Within hybrid DFT (HSE06), ordered Ge1.5Si1.5N4 (R3) ((0001)-plane biaxial strain: -1.5%) is found to have a theoretical smallest direct gap of 4.970 eV.
GaSc2N3 (Cmcm) ((100)-plane biaxial strain: -1.5%) was studied in hybrid DFT (HSE06), where its theoretical smallest direct gap equals 2.378 eV.
Within DD-r2SCANH, CH7N7O4 (Pc) (external pressure of 1 GPa) is found to have a theoretical smallest direct gap of 5.684 eV.
Rb2CaMgAs2 (P-4m2) was studied in DD-RSH-CAM, where its theoretical smallest direct gap equals 2.067 eV.
Within DFT (r2SCAN), Na2YAsO4 (P2/m) is found to have a theoretical smallest direct gap of 2.254 eV.
Within revM11, SrAl2O4 (strontium aluminate) (P21) is found to have a theoretical smallest direct gap of 11.51 eV and a median energy of the optical transitions of 19.23 eV. When it is measured, the band gap is 6.5 eV.
21H-silicon carbide ((0001)-plane biaxial strain: -1.5%) was studied in DFT (LDA), where its theoretical smallest direct gap equals 2.683 eV. Experiment gives unstrained SiC (cubic, F-43m) a smallest direct gap of 6.0 eV (300 K).
Within OFR2, Cd3HgZn6S10 (Pm) is found to have a theoretical smallest direct gap of 1.155 eV.
PbGe3SSe3 (Cm) (-2.25% strain along the [010] axis, no transverse cell relaxation) was studied in HISS, where its theoretical smallest direct gap equals 1.039 eV, its energy relative to the unstrained cell equals 3.731 meV/atom and its uniaxial stress, positive in tension equals -2.183 GPa.
CaMoO4 (P4/nbm) was studied in DFT (PBEsol), where its theoretical smallest direct gap equals 2.854 eV. In experiments on CaMoO4 (I41/a), the band gap is 4.76 eV (single crystal, optical absorption edge).
Ga4SnSb2Te (Fmm2) (+1.6% biaxial strain in the (001) plane) was studied in hybrid DFT (HSE06), where its theoretical smallest direct gap equals 0.170 eV, its energy relative to the unstrained cell equals 4.840 meV/atom and its mean in-plane stress, positive in tension equals 1.509 GPa.
PbSnO3 (lead metastannate) (P4mm) was studied in GW (G0W0 from PBE), where its theoretical smallest direct gap equals 3.415 eV. As measured, PbSnO3 (Fd-3m) has a band gap of 2.8 eV (powder, UV-vis diffuse reflectance).
Au2Al2SeS3 (C2) was studied in hybrid DFT (HSE06), where its theoretical smallest direct gap equals 2.615 eV and its hole mass (harmonic mean over directions) equals 0.790 m_e.
Within hybrid DFT (HSE06), SrCu2SiS4 (P-42c) (at 6 GPa) is found to have a theoretical smallest direct gap of 2.128 eV. Measurements on SrCu2SiS4 (P31) at ambient pressure find a smallest direct gap of 3.4 eV (powder, diffuse reflectance).
Within DFT (r2SCAN), ZnSe (zinc selenide) (P63mc) is found to have a theoretical smallest direct gap of 1.877 eV. Experimentally, ZnSe (zincblende, F-43m) has a band gap of 2.67 eV.
YInCu2Te4 (P2/m) was studied in M08-HX, where its theoretical smallest direct gap equals 2.813 eV and its median energy of the optical transitions equals 6.292 eV.
Within HSE12s, Pb3O4 (Pbam) (+1% biaxial strain in the (001) plane) is found to have a theoretical smallest direct gap of 2.757 eV and a hole mass (harmonic mean over directions) of 0.705 m_e.
Within hybrid DFT (HSE06), BaYNaTe3 (Cmcm) is found to have a theoretical smallest direct gap of 1.787 eV.
ZnMg2S3 (P3m1) was studied in DFT (PBEsol), where its theoretical smallest direct gap equals 2.520 eV.
Within WC, PbZrO3 (lead zirconate) (P4mm) is found to have a theoretical smallest direct gap of 2.593 eV.
Within GW (G0W0 from PBEsol), AsCl3 (arsenic trichloride) (R-3) (external pressure of 1.5 GPa) is found to have a theoretical smallest direct gap of 5.631 eV.
Within hybrid DFT (HSE06), Rb2WClI2Br3 (Fmm2) (-0.5% axial strain in the [100] direction) (remark: doubtful) is found to have a theoretical smallest direct gap of 0.265 eV.
Within HSE06+D3(BJ), La2GeCl2 (R-3m) is found to have a theoretical smallest direct gap of 0.949 eV.
Within DFT (PBEsol), NaNbS2 (P-6m2) ((0001)-plane biaxial strain: -1%) is found to have a theoretical smallest direct gap of 1.550 eV.